With revM06, we obtain for In3GaTeS3 in Pm (+1.5% biaxial strain in the (001) plane, other dimensions held) a calculated minimum direct band gap of 3.415 eV.

With HSE06, we obtain for PdK2F3Br in Amm2, no. 38 a calculated minimum direct band gap of 2.669 eV.

With GW (G0W0@r²SCAN), we obtain for Pb3Si5 in I-42m (on the lattice of Sn3Si5) a calculated minimum direct band gap of 0.665 eV.

With GW (G0W0@r²SCAN), we obtain for Ga3Al2BP6 in P3m1 (on the lattice of Ga3Al2BAs6) a calculated minimum direct band gap of 1.312 eV.

Calculations on ZnCdMgO3 in P3m1, no. 156 (P = 5 GPa) with HSE06 yield a calculated minimum direct band gap of 1.894 eV.

Calculations on ordered ZnS0.4Se0.2Te0.4 in Cm, no. 8 ((001) biaxial strain, ε = -1%) with DD-r²SCANH+SOC yield a calculated minimum direct band gap of 2.244 eV.

Calculations on lithium hexachlorohafnate in P-31m, no. 162 (at the lattice parameters of Li2HfBr6) with DD-r²SCANH yield a calculated minimum direct band gap of 7.827 eV.

With r²SCAN+rVV10, we obtain for Zn7S4Te3 in R3m, no. 160 a calculated minimum direct band gap of 0.615 eV.

With HISS, we obtain for In2Zn2MgO6 in R3m, no. 160 a calculated minimum direct band gap of 3.560 eV.

Calculations on CsAgSnCl6 in P312 (+4.5% shear strain between [11-20] and [1-100]) with HSE06 yield a calculated minimum direct band gap of 3.306 eV.

With MS-PBEl, we obtain for ordered Cs0.5Rb0.5AgTe in P-3m1, no. 164 a calculated minimum direct band gap of 0.619 eV.

As measured, CuIn0.5Ga0.5Te2 (alloy, I-42d) has a band gap of 1.27 eV (film, optical absorption). Calculations on ordered CuIn0.5Ga0.5Te2 in I-4, no. 82 with r²SCAN0 yield a calculated minimum direct band gap of 2.349 eV.

With r²SCAN+D4, we obtain for ordered Mg0.75Hg0.25S in P-43m, no. 215 (P = 2 GPa) a calculated minimum direct band gap of 2.524 eV.

Calculations on CdLi4N2 in R-3m, no. 166 with B1WC yield a calculated minimum direct band gap of 2.439 eV.

Calculations on TlSbTeO6 in P312 (+2% biaxial strain in the (0001) plane) with HSE06 yield a calculated minimum direct band gap of 2.668 eV.

With HSEsol, we obtain for CdCu2GeSe3Te in Cm, no. 8 a calculated minimum direct band gap of 0.819 eV.

With HSE06, we obtain for InNaGeO4 in I-4, no. 82 a calculated minimum direct band gap of 4.280 eV.

Calculations on Mg5S3SeTe in Imm2 (+4.5% shear strain between [100] and [010]) with PBEsol yield a calculated minimum direct band gap of 1.851 eV.

With TASK, we obtain for PbSrN2 in I-42d, no. 122 a calculated minimum direct band gap of 1.209 eV.

Calculations on BiAgF4 in I41/amd, no. 141 ((001) biaxial strain, ε = +2.4%) with r²SCAN+SOC yield a calculated minimum direct band gap of 2.980 eV.

With TASK, we obtain for PNO2F6 in C2/m, no. 12 (P = 3 GPa) a calculated minimum direct band gap of 4.500 eV.

When unstrained GaAs (zincblende, F-43m) is measured, the band gap is 1.42 eV (300 K, spectroscopic ellipsometry). Calculations on zinc-blende GaAs in F-43m (+3% uniaxial strain along [001]) with HSE06 yield a calculated minimum direct band gap of 1.189 eV.

Calculations on HfSSe in P3m1, no. 156 (P = 1.5 GPa) with HSE06+D3(BJ) yield a calculated minimum direct band gap of 1.750 eV.

With HSE06, we obtain for Ga2In5Sb7 in I-4m2, no. 119 a calculated minimum direct band gap of 0.251 eV.